{"compound": "BeB2C4", "space_group": "Cm", "method": "HSE", "atomic volume [Å^3/atom]": 8.1}
{"compound": "gamma-Li2BeSiO4", "experimental value": "Li2BeSiO4 (Pc): volume = 8.88 Å³/atom (diffraction)", "method": "r²SCAN", "atomic volume [Å^3/atom]": 9.0}
{"compound": "Ba2CaMg2PbSb3", "space_group": "P-3m1", "method": "r²SCAN", "atomic volume [Å^3/atom]": 35.3}
{"compound": "RbCd7Tl3In3Sb13", "space_group": "R3m", "method": "r2SCAN+rVV10", "atomic volume [Å^3/atom]": 32.8}
{"compound": "Ag3Ge2Si3P6", "space_group": "I-43m", "method": "r2SCAN+rVV10", "atomic volume [Å^3/atom]": 18.8}
{"compound": "Li2SrCaCu2Si2S8", "space_group": "P1", "method": "r²SCAN", "atomic volume [Å^3/atom]": 20.4}
{"compound": "Cu2B2Se3S", "space_group": "C2", "method": "r²SCAN", "atomic volume [Å^3/atom]": 16.1}
{"compound": "Na4Li8Sn3Sb", "space_group": "Pm-3m", "method": "r²SCAN", "atomic volume [Å^3/atom]": 20.3}
{"compound": "CuAlTe2", "space_group": "R3m", "method": "r2SCAN+rVV10", "atomic volume [Å^3/atom]": 26.2}
{"compound": "B2O3NH3", "space_group": "P2_1", "method": "HSE06+D3", "atomic volume [Å^3/atom]": 8.9}
{"compound": "Ca4SnTe5", "space_group": "P-3m1", "method": "r²SCAN", "atomic volume [Å^3/atom]": 32.8}
{"compound": "TiCu4Si", "space_group": "Cmcm", "method": "r²SCAN", "atomic volume [Å^3/atom]": 12.6}
{"compound": "Cu2Nb4O11", "space_group": "C2/c", "method": "r2SCAN+U", "atomic volume [Å^3/atom]": 12.3}
{"compound": "Ba3Hg3Sb4", "space_group": "I-43d", "method": "r²SCAN", "atomic volume [Å^3/atom]": 32.5}
{"compound": "K2PrSbS4", "space_group": "P21", "method": "r2SCAN+rVV10", "atomic volume [Å^3/atom]": 27.5}
{"compound": "Ti2TaVC4", "space_group": "I-4m2", "method": "r²SCAN", "atomic volume [Å^3/atom]": 10.1}
{"compound": "CsLu4Ga3Sn2O15", "space_group": "P3", "method": "r2SCANh", "atomic volume [Å^3/atom]": 15.1}
{"compound": "NaSiB6", "space_group": "Cmcm", "method": "r2SCAN+rVV10", "atomic volume [Å^3/atom]": 9.4}
{"compound": "Sn2Se3", "space_group": "P-3m1", "method": "r2SCAN+rVV10", "atomic volume [Å^3/atom]": 26.2}
{"compound": "Ta3N2", "space_group": "R-3m", "method": "r2SCAN+rVV10", "atomic volume [Å^3/atom]": 12.2}
{"compound": "zinc blende GeC", "method": "HSEsol", "atomic volume [Å^3/atom]": 11.7}
{"compound": "TaCrGe", "space_group": "P-62m", "method": "GGA-PBEsol", "atomic volume [Å^3/atom]": 14.2}
{"compound": "Be12SiB6", "space_group": "P3m1", "method": "r²SCAN", "atomic volume [Å^3/atom]": 7.9}
{"compound": "Ca5Sm2Rh", "space_group": "C2/m", "method": "r²SCAN", "atomic volume [Å^3/atom]": 38.0}